formula & symmetry & system & measured & functional & average volume per atom [A^3/atom] \\
\hline
BiK$_2$Mg$_2$Sb & P4mm, tetragonal & - & - & PBE+D3(BJ) & 32 \\
CuMgSe$_2$ & R3m, rhombohedral & - & - & r2SCAN & 23 \\
HfO$_6$Pb$_2$Ti & Pmm2, orthorhombic & -2% biaxial strain in the (001) plane & - & SevenNet-l3i5 (machine-learned potential) & 14 \\
SnSiO4 & P21/c & - & - & PET-OMat-S (machine-learned potential) & 9 \\
InGaPAs & P-4m2 & -1.2% biaxial strain in the (110) plane & - & PET-OMat-S (machine-learned potential) & 25 \\
O$_6$Si$_2$Zr & C222, orthorhombic & - & - & PBEsol & 17 \\
BaGe$_2$Zr & Pmn2$_1$, orthorhombic & -1% uniaxial strain along [010] & - & LDA & 23 \\
Pb$_4$S$_4$SeSn$_2$Te & Amm2, orthorhombic & - & - & PBE & 30 \\
Al$_5$Rh & Amm2, orthorhombic & +1.5% uniaxial strain along [010] & - & PBEsol & 15 \\
MgSiN$_2$ (magnesium silicon nitride) & P3m1, trigonal & +1.5% biaxial strain in the (0001) plane & - & RPBE & 12 \\
CoRhRu$_2$ & Pmm2, orthorhombic & +3% biaxial strain in the (001) plane & - & PBEsol & 13 \\
O$_6$SbSn$_2$Ta & I4/m, tetragonal & - & - & LDA & 14 \\
Mg$_6$S$_7$Zn & R-3m, rhombohedral & +2% uniaxial strain along [0001] & - & PBEsol & 17 \\
GeO$_4$Si & Cmmm, orthorhombic & - & - & PBE & 9 \\
MgO$_5$Sn$_2$ & Cmcm, orthorhombic & - & - & LAK & 13 \\
AsCd$_2$Cl & P-6m2, hexagonal & - & - & r2SCAN & 24 \\
InO$_3$Sc & P3m1, trigonal & +1.2% biaxial strain in the (11-20) plane & - & r2SCAN & 12 \\
Cs$_4$S$_4$Se & P-43m, cubic & +4.5% biaxial strain in the (111) plane & - & PBEsol+D3(BJ) & 36 \\
CNZr$_3$ & R-3, rhombohedral & -1.6% uniaxial strain along [0001] & - & r2SCAN & 15 \\
AlNbO$_6$Pb$_2$ & P4/mmm, tetragonal & +1% biaxial strain in the (001) plane & - & LDA & 12 \\
LiIn & Pm-3m & - & LiIn (Fd-3m): volume 19.53 Å³/atom (diffraction) & PET-OMat-S (machine-learned potential) & 20 \\
BiLiO$_6$Te & Imma, orthorhombic & - & - & PBEsol & 16 \\
HgSSeZn & R3m, rhombohedral & +3% biaxial strain in the (0001) plane & - & LAK & 26 \\
InTe (indium(II) telluride) & R3m, rhombohedral & - & InTe (Fm-3m): volume 29.22 Å³/atom (diffraction) & PBE+D3(BJ) & 35 \\
GdNiRuSi$_2$ & I-4m2, tetragonal & +1.5% uniaxial strain along [001] & - & PBE & 16 \\
Ge$_2$LaPd$_2$ & I4/mmm, tetragonal & +2% uniaxial strain along [100] & - & PBE & 20 \\
BiTe (bismuth monotelluride) & Fm-3m, cubic & +1.5% biaxial strain in the (110) plane & unstrained BiTe (Fm-3m): volume 33.85 Å³/atom (diffraction) & GFN1-xTB (tight binding) & 31 \\
GeSi$_3$ & P3m1, trigonal & - & - & PET-OMat-S (machine-learned potential) & 21 \\
ScMoGa2 & Pmm2 & +1% biaxial strain in the (001) plane & - & PBEsol & 17 \\
ZrBr4 & P2/c & - & - & rev-vdW-DF2 & 32 \\
C$_2$Cr$_3$N & P-62m, hexagonal & +0.8% biaxial strain in the (0001) plane & - & PET-MAD-S 1.6 (machine-learned potential) & 8 \\
Ni$_3$W$_4$ & Fmm2, orthorhombic & - & - & PET-OMat-S (machine-learned potential) & 14 \\